Formula & Space group & expt. & Functional & Result \\
\hline
monoclinic As₂Se₃ & - & - & diffusion Monte Carlo on cohesion (with LDA's fixed nodes, against r2SCAN+rVV10) & change in cohesive energy on going from DFT to diffusion QMC -0.15 eV/atom \\
GaBaGeH & No. 156 & - & r²SCAN & average volume per atom 21.3 Å³/atom \\
Eu₃CaSi₂O₈ & No. 164 & - & r²SCAN & average volume per atom 13.8 Å³/atom \\
ReK₂I₂Cl₄ & No. 87 & - & r2SCAN+rVV10 & magnetic moment per atom 0.00 μ_B/atom \\
MnCsAs & No. 129 & ordered moment = 4.07 μB (powder, for Mn, 10 K, neutron diffraction) & r2SCAN+rVV10 & max. atomic moment 4.09 μ_B; magnetization 0.00 T; FM stabilisation energy against the most favourable competing order -340 meV per magnetic atom \\
Lu₂Se₃ & No. 12 & - & r2SCAN+rVV10 & E_form -2.03 eV/atom \\
W₂ZnO₄ & No. 227 & - & HSE06 & calculated electronic band gap 0.00 eV \\
PbPaSb & No. 129 & - & r2SCAN+rVV10 & shear modulus 47 GPa; tensile modulus 118 GPa \\